| Compound | Symmetry | experiment | Functional | Shear modulus μ [GPa] | Young's modulus [GPa] |
|---|---|---|---|---|---|
| HfZr$_4$C$_4$ | C2/m | - | r²SCAN | 142 | 339 |
| Ca$_2$Nd$_2$NiMnO$_8$ | Cmme | - | r²SCAN | 55 | 148 |
| Sr$_3$Ga$_2$O$_6$ | P2$_1$/c | - | r²SCAN | 32 | 83 |
| Ti$_7$Sn$_4$ | C2/m | - | r2SCAN+rVV10 | 61 | 154 |
| perovskite erbium manganite | - | - | r2SCAN+U | 80 | 209 |
| CsBiCdTe3 | Cmcm | - | r2SCAN+rVV10 | 14 | 34 |
| Cs$_2$SiS$_3$ | C2/m | - | r²SCAN | 7 | 19 |
| tetragonal gadolinium dicarbide | - | - | r²SCAN | 45 | 120 |
| Ti$_4$VC$_5$ | I4/mmm | - | r²SCAN | 204 | 490 |
| Mg$_2$Ga$_2$Se$_3$S$_2$ | P-3m1 | - | r2SCAN+rVV10 | 24 | 61 |
| Pd3In7 | Im-3m | - | r²SCAN | 43 | 111 |
| Y$_2$SbSe | Pmmn | - | r2SCAN+rVV10 | 44 | 111 |
| ZrAuGa2 | P4/mmm | - | r²SCAN | 53 | 139 |
| HfZrIr | Pnma | - | r²SCAN | 48 | 129 |
| Mg$_{31}$PtC$_{48}$ | Cm | - | r²SCAN | 66 | 166 |
| Ni$_8$Zn | Immm | - | r2SCAN+rVV10 | 102 | 263 |
| LaAsTe | Pnma | - | r²SCAN | 37 | 92 |
| Zn$_2$Mn$_3$O$_8$ | P4$_3$32 | - | r²SCAN | 60 | 161 |
| Ni$_5$GeSe$_2$ | I4/mmm | - | r²SCAN | 33 | 78 |
| Zr3N2 | Immm | - | r²SCAN | 113 | 284 |
| Nb$_4$N$_5$ | I4/m | - | r2SCAN+rVV10 | 175 | 438 |
| MgZr$_2$Cu | P4mm | - | r²SCAN | 43 | 109 |
| SrZnIn2Sn | I4mm | - | r2SCAN+rVV10 | 21 | 54 |
| lutetium oxide (Lu$_2$O$_3$) | Ia-3 | shear modulus 69.31 GPa (Mn2O3 type, polycrystal, 293 K, 96% dense, resonance), Young's modulus 204 GPa (powder, sonic resonance) | r²SCAN | 75 | 195 |